Calculated properties

compound	space group	system	expt.	method	remark	result
Sc2Be3C3	P6_3/mmc	(0001) surface	-	r²SCAN+rVV10	-	surface energy 2.01 J/m2
KCo2Te2	Cmmm	-	-	r²SCAN	-	density 5.41 g/cm³; energy above competing phases 86 meV/atom; cohesive energy 3.34 eV/atom
SrW3	P-3m1	-	-	r²SCAN	-	formation energy 0.07 eV/atom
IrMoO5	P21/c	-	-	r²SCAN+rVV10	-	volume 11.9 Å³/atom
Ca3TbAlTi3O12	Pc	-	-	B3LYP	-	energy above competing phases 32 meV/atom
CaNiMoO4(O2)	P-1	-	-	r²SCAN+U	-	formation energy -1.90 eV/atom
YNb3O6	C2/m	-	-	r²SCAN	-	magnetic moment 0.00 μB/atom
BeB10CAs2	Cm	-	-	r²SCAN+rVV10	-	magnetic moment 0.00 μB/atom
Ni2O3	R-3	double counting: following, bands: r2scan, kelvin: 600	-	r²SCAN+DMFT at 600 K	-	magnetic ions' share of the states at the poorer edge of the gap by DMFT, taken as 0 if there is no gap or a wide band sets it 9 %
RbSiB3	R-3m	-	-	r²SCAN	-	formation energy 0.00 eV/atom
Ni2Pd3	I4/mmm	-	-	r²SCAN	-	largest atomic moment 1.04 μB; magnetisation 0.51 T; size of the spin polarisation at Fermi level 76 %; lead of parallel spins over the best other order 10 meV per magnetic atom
gallium ferrite	C2/m	-	FeGaO3 (R3c): bulk modulus = 223 GPa (powder, synchrotron X-ray diffraction in a diamond anvil cell)	r²SCAN+U	-	bulk modulus 172 GPa
Ba2CuSb	Fm-3m	-	-	r²SCAN+rVV10	-	bulk modulus 33 GPa
SnWO5	P-1	-	-	r²SCAN+rVV10	-	magnetic moment 0.00 μB/atom
CuVO3	R3c	-	-	r²SCAN	-	magnetic moment 0.00 μB/atom
CaFeO2	C2/m	-	-	r²SCAN+U	-	formation energy -2.34 eV/atom
Ca4Y2Mn3Al9	C2/m	-	-	r²SCAN	-	density 3.32 g/cm³; energy above competing phases 25 meV/atom; cohesive energy 3.61 eV/atom; states at Fermi level 0.54 per eV per atom
magnesium selenite	P2_1/m	-	-	r²SCAN+rVV10	-	magnetic moment 0.00 μB/atom
vanadium ferrite	Imma	-	-	r²SCAN+U	-	density 4.95 g/cm³
NiSb2Te5	P3	-	-	r²SCAN+rVV10	-	density 6.59 g/cm³; energy above competing phases 49 meV/atom; cohesive energy 3.00 eV/atom; states at Fermi level 0.24 per eV per atom
3C-gallium phosphide	-	-	band gap = 2.24 eV (p-type)	HSE	-	calculated band gap 2.26 eV
Cu3MgAl2O6	C2/m	double counting: following, bands: pbesol, kelvin: 600	-	PBEsol+DMFT at 600 K, paramagnetic	-	paramagnet's gap by DMFT 0.0 eV; mass enhancement by DMFT 1.80; electronic heat capacity coefficient γ by DMFT, per formula unit 11.9 mJ/(mol K²); paramagnet's largest lasting local moment along one axis by DMFT 0.24 μB; largest instantaneous local moment along one axis by DMFT 0.72 μB
Gd2RuO5	C2/m	-	-	r²SCAN	the magnetic order is undecided	magnetic moment 0.00 μB/atom
Mg3Ru2In5	Cmme	-	-	r²SCAN	-	calculated band gap 0.00 eV